Sc2SeP (space group P63/mmc)
functional: r²SCAN
ρ(300 K): 21.1 micro-ohm cm

CaHgI2 (space group R-3m)
functional: PBEsol
K0: 8 GPa

Rh2Pt (space group Immm)
functional: HISS
calculated energy gap: 0.00 eV

TaAgAl (space group Imma)
functional: EAM (force field)
remark: without LO-TO splitting
maximum zone-center phonon frequency (no LO-TO splitting): 417 cm^-1

CaRhSiN (space group P4/nmm)
functional: HISS+SOC
calculated energy gap: 0.00 eV

Hg2SSe (space group I41/amd), at 2 GPa
functional: HSE06
calculated energy gap: 0.00 eV

AgIn3As2S2 (space group P-4m2), at 4.5 GPa
functional: PBEsol
V/N: 24.3 Å^3/atom

Cd4SnSiO8 (space group P2/m)
functional: HSE06
calculated energy gap: 2.28 eV

GaAl3N3As (space group P3m1), on the lattice of GaAl3N3Sb
functional: HISS+SOC
calculated energy gap: 0.00 eV

CaPtCuSi2 (space group I-4m2)
functional: PET-OMat-S (machine-learned potential)
Voigt–Reuss–Hill shear modulus: 43.94 GPa
VRH Young's modulus: 115.6 GPa
elastic stiffness constant C11: 163.8 GPa
elastic stiffness constant C12: 47.48 GPa
elastic stiffness constant C13: 87.37 GPa
elastic stiffness constant C33: 182.9 GPa

CuMoO4-III (space group P-1)
functional: PET-OMat-S (machine-learned potential)
remark: not the ground state; without LO-TO splitting
maximum zone-center phonon frequency (no LO-TO splitting): 803 cm^-1

Bi3SbGe2O10 (space group P1)
functional: r²SCAN
formation energy: -1.52 eV per atom

Ca2MgF6 (space group I4/mmm)
functional: PET-MAD-S 1.6 (machine-learned potential)
V/N: 12.2 Å^3/atom

ZrCu2Si2 (space group Fmmm)
functional: r²SCAN
lattice parameter a: 5.296 Å
length of lattice vector b: 5.298 Å
c-axis lattice parameter: 10.16 Å
density ρ: 6.399 g/cm3
average nearest-neighbor distance: 2.424 Å
mean interatomic distance between silicon and its 5 nearest neighbouring atoms: 2.326 Å

Ag2ZnTiTe4 (space group I-4)
functional: SevenNet-l3i5 (machine-learned potential)
Voigt–Reuss–Hill shear modulus: 9.52 GPa
VRH Young's modulus: 26.42 GPa
elastic stiffness constant C11: 47.03 GPa
elastic stiffness constant C12: 34.84 GPa
elastic stiffness constant C13: 35.69 GPa
elastic stiffness constant C33: 47.01 GPa

BiInSb2S6 (space group Cm)
functional: rVV10
Voigt–Reuss–Hill shear modulus: 18.95 GPa
VRH Young's modulus: 48.44 GPa
isotropic Poisson ratio (VRH): 0.278

CaZnSi (space group I41md)
functional: PBEsol
density of states N(E) averaged over approximately EF ± 0.2 eV: 0.471 states/eV per atom
Voigt–Reuss–Hill shear modulus: 38.08 GPa
VRH Young's modulus: 95.16 GPa
elastic stiffness constant C11: 96.71 GPa
elastic stiffness constant C12: 41.83 GPa
elastic stiffness constant C13: 37.29 GPa

CaTi2Ir2 (space group I4/mmm)
functional: PET-OMat-S (machine-learned potential)
formation energy: -0.72 eV per atom

CuC2N2O2 (space group P-1)
functional: HSE06+D3(BJ)
remark: not the ground state
maximum local spin moment: 0.771 μB

27R-SiC, +1.5% uniaxial strain along [1-100]
functional: r2SCAN0
calculated minimum direct band gap: 5.216 eV
experimental value: unstrained SiC (3C, F-43m): smallest direct gap 6.0 eV (298 K)

PbHg3Te4 (space group P-43m)
functional: PBEsol
polycrystalline longitudinal elastic wave velocity vl: 2.404 km/s
shear sound speed (polycrystalline): 0.747 km/s
ΘD (elastic): 75.74 K

3R-CuGaO2, +1.6% uniaxial strain along [0001], other dimensions held
functional: r²SCAN
remark: without LO-TO splitting
maximum zone-center phonon frequency (no LO-TO splitting): 696 cm^-1
experimental value: unstrained CuGaO2 (rhombohedral delafossite, R-3m): highest zone-centre phonon 729 cm⁻¹ (Raman spectroscopy)

EuCa2Zn2 (space group Cmmm)
functional: r²SCAN
remark: without LO-TO splitting
maximum zone-center phonon frequency (no LO-TO splitting): 175 cm^-1

V4WRu (space group P4/mmm)
functional: MACE-MPA-0 (machine-learned potential)
remark: without LO-TO splitting
maximum zone-center phonon frequency (no LO-TO splitting): 331 cm^-1